compound  symmetry  case  theory  remark  result  expt.
CdSiTe3  P-31m  -  r²SCAN+D4  -  net magnetic moment μ 0.00 μ_B/atom  -
Ga2BeSe4  I-4, no. 82  -  r²SCAN, static, by perturbation theory  -  largest static nonlinear optical coefficient d for parallel polarisations 31.78 pm/V; static powder d_eff 23.26 pm/V  -
Co2MoZr2  Immm, no. 71  -  r²SCAN  -  V/N 16.4 Å³ per atom  -
ilmenite FeTiO3  R-3  -  r²SCAN  -  max. atomic moment 3.51 μB; saturation magnetization 0.91 T; energy change from FM to the most stable non-FM ordering 24 meV per magnetic atom  ordered moment 4 μB (ilmenite, for Fe)
ScMo2C2H  Immm, no. 71  (011) facet  GGA-PBEsol  -  γ_surf 2.31 J/m²  -
In6ZnSiAs2Se9  P3m1, no. 156  -  r²SCAN+rVV10  -  heat of formation -0.57 eV per atom  -
thallium(III) fluoride  R-3c, no. 167  -  r²SCAN  -  D_calc 6.92 g/cm^3; formation energy with respect to competing phases 37 meV/atom; cohesive energy of the solid 3.12 eV per atom  TlF3 (orthorhombic, Pnma): density 8.65 g/cm³
Cr2Ni2Ge2O9  P-3c1, no. 165  (0001) facet  r²SCAN+U  may be polar  γ_surf 1.48 J/m²  -
Al3Ga2La3O12  I41/acd, no. 142  temperature: 300  r²SCAN  -  lattice contribution to the thermal conductivity at 300 K, maximized over direction (Boltzmann equation, r2SCAN functional) 7.77 W/m-K; r2SCAN-BTE orientationally averaged lattice thermal conductivity at 300 K in the isotopically pure limit 7.45 W/m-K; four-phonon contribution to the total scattering rate of heat-carrying phonons at 300 K (BTE, r2SCAN) 2.8 %; phonon mean free path at which the normalized cumulative κ_L reaches 0.5 (BTE with r2SCAN, T = 300 K) 193.5 nm; κ_ph,a (300 K, r2SCAN BTE) 7.28 W/m-K; component of the lattice thermal conductivity tensor along b at 300 K (DFT-r2SCAN, BTE) 7.28 W/m-K  -
Bi3NaSe5  C2/m, no. 12  -  r²SCAN+rVV10  without LO-TO splitting  highest phonon wavenumber at q = 0 (without LO–TO splitting) 242 cm⁻¹  -
PtPdTeS  P42212, no. 94  -  HSE  -  calculated minimum direct energy gap 0.73 eV; D_calc 9.14 g/cm^3; formation energy with respect to competing phases 181 meV/atom  -
Sc5Si2S3  Pmmn, no. 59  -  r²SCAN  -  heat of formation -1.61 eV per atom  -
PtSiS  Pca21, no. 29  -  r²SCAN+rVV10  -  calculated minimum direct energy gap 1.96 eV  -
Pd3CuO4  Pmna, no. 53  temperature: 300  Boltzmann equation in PET-OMat, on a structure that the potential relaxed and DFT didn't  without scattering by spins  lattice thermal conductivity κ_b at 300 K from BTE calculations with an ML potential 27.94 W/m-K; c-axis lattice thermal conductivity at 300 K from the Boltzmann transport equation with a machine-learned potential 36.64 W/m-K  -
AlFeCu2O4  Pmn21, no. 31  -  r²SCAN+U  -  heat of formation -1.67 eV per atom  -
Al6Ba3Si2O16  P1, no. 1  (001) facet  r²SCAN  may be polar  γ_surf 1.02 J/m²  -
GaAl(BO3)2  P2/c  -  r²SCAN  -  D_calc 4.08 g/cm^3; formation energy with respect to competing phases 214 meV/atom; cohesive energy of the solid 6.02 eV per atom  -
Ir15Bi12Sb5S16  R3, no. 146  -  r²SCAN+rVV10  -  D_calc 11.43 g/cm^3; formation energy with respect to competing phases 66 meV/atom; cohesive energy of the solid 4.69 eV per atom  -
2H-MoS2  P63/mmc  -  r²SCAN+D4 with the gap of HSE06  the shortest wavelength that was tried  min. wavelength for anomalous dispersion (negative β_2) in a waveguide 938 nm  -
BaBi3O4SeI  C2/m  -  r²SCAN with the gap of HSE06, with independent particles  -  film k at 248 nm 1.34; Re(ñ) of the film at 248 nm 2.81  -
Sn2CuPt3Hf3NaSb2  R3m, no. 160  -  r²SCAN  -  D_calc 11.02 g/cm^3; formation energy with respect to competing phases -16 meV/atom; cohesive energy of the solid 5.28 eV per atom  -
NiK2Te2  Immm, no. 71  -  HSE  -  calculated minimum direct energy gap 2.24 eV; calculated band gap with SOC 1.16 eV  -
AlGaGeSiAs2  P63mc, no. 186  -  r²SCAN+rVV10  -  m_h* along the heaviest direction 0.88 m_e; vertical energy spacing from the valence band edge to the next band below 0.00 eV; minimum splitting between the top two valence bands near the VBM 0.00 eV; depth of the highest opposite-spin valence state below the valence band maximum 0.00 eV  -
ScCuS2  P3m1, no. 156  -  HSE  -  calculated energy band gap 1.86 eV  band gap 1.8 eV (optical absorption)
Al3Re2Si  P4mm, no. 99  -  r²SCAN  -  net magnetic moment μ 0.11 μ_B/atom  -
BeSb2  P41212, no. 92  (001) facet  r²SCAN  -  ionization potential 4.77 eV  -
Zn2Ti3O8  C2/m  -  r²SCANh  -  heat of formation -2.81 eV per atom  -
AlBe15C8  F-43m, no. 216  -  r²SCAN  -  V/N 7.1 Å³ per atom  -
palladium diarsenide  C2/c, no. 15  -  r²SCAN  -  heat of formation -0.33 eV per atom  -
MnSr2O4  I4/mmm, no. 139  -  r²SCAN+U  -  shear modulus 85 GPa; Young's modulus (Y) 212 GPa  -
ScZnTl2LiTe4  R3m, no. 160  -  r²SCAN  -  heat of formation -0.84 eV per atom  -
perovskite gadolinium nickelate  Pnma, no. 62  -  r²SCAN+U  the magnetic order is undecided  net magnetic moment μ 1.60 μ_B/atom  saturation moment per atom 1.5 μB (powder, in a saturating field, 2 K, magnetization to 14 T)